revM06 predicts that the cadmium lead tin sulfide Cd2Pb3Sn3S8 (space group Pmm2) has a theoretical band gap of 1.39 eV. r²SCAN predicts that a BaPbHgO2Br2(010) slab (space group Cm) (t_film = 8.2 Å) has a theoretical band gap of 3.25 eV. TPSS gives Fe2Ru3Co4Ni intermetallic (space group Pm) a DOS near EF (about ±0.4 eV) of 1.230 states/eV per atom, a spin polarization around the Fermi energy of -5.76 % and a largest on-site spin moment of 2.538 μB. HSE06 gives the vanadium boride V3B4 (space group Immm) (remark: doubtful: it includes the strain energy of another functional's geometry) an enthalpy of formation of -0.94 eV per atom. Measurements on it find a formation enthalpy of -486.6 kJ/mol (298 K). rVV10 predicts that a neutral silver vacancy (V_{Ag}) (site 1 of 7) in Ag14GaSn intermetallic (space group Amm2) (simulation box of 32 atoms) has a DOS near EF (about ±0.4 eV) of 0.303 states/eV per atom. PET-MAD-S 1.6 (machine-learned potential) predicts that the (100) surface plane of HfPdGa2 intermetallic (space group Pnma) (t_film = 16.3 Å) has a specific surface energy of 1.79 J/m^2. PBEsol predicts that MgIn2SeSTe2 (space group P1) (remark: doubtful) has a hole eff. mass (directional harmonic avg.) of 0.240 m_e. HISS predicts that Ta6W5Al intermetallic (space group C2/m) has a DOS near EF (about ±0.4 eV) of 0.580 states/eV per atom. HSE06+D3 gives a sheet of WSSe (space group Pnnm) (2L) a theoretical band gap of 2.06 eV. Measurements on WSSe (P3m1) find an optical gap of 1.9 eV (film, 1 layer, 0 K, photoluminescence). SevenNet-l3i5 (machine-learned potential) predicts that Ga substituting for Al in InAlAsSb (space group R3m) (1 in 7) has a ΔE_sub of 0.13 eV. PBEsol gives B2 ruthenium aluminide (space group Pm-3m) a DOS near EF (about ±0.4 eV) of 0.761 states/eV per atom. PET-OMAD-S (machine-learned potential) gives Y2Sc2AlN5 (space group C2/m) a bulk modulus B0 of 182 GPa. optB88-vdW predicts that a sheet of Y2CBr2 (space group R-3m) (2L) has an IP of 6.07 eV. BEEF-vdW gives Ba4Zn2In intermetallic (space group R-3m) a DOS near EF (about ±0.2 eV) of 0.940 states/eV per atom. r²SCAN+rVV10 predicts that the indium hafnium selenide In2HfSe3 (space group P2_1/m) has a hole eff. mass (directional harmonic avg.) of 0.256 m_e. HSE06 gives a (001) film of Ti2Rh3 intermetallic (≈8 Å thick, Rh → Ir substitution at the outermost Rh sites) a DOS near EF (about ±0.2 eV) of 0.862 states/eV per atom.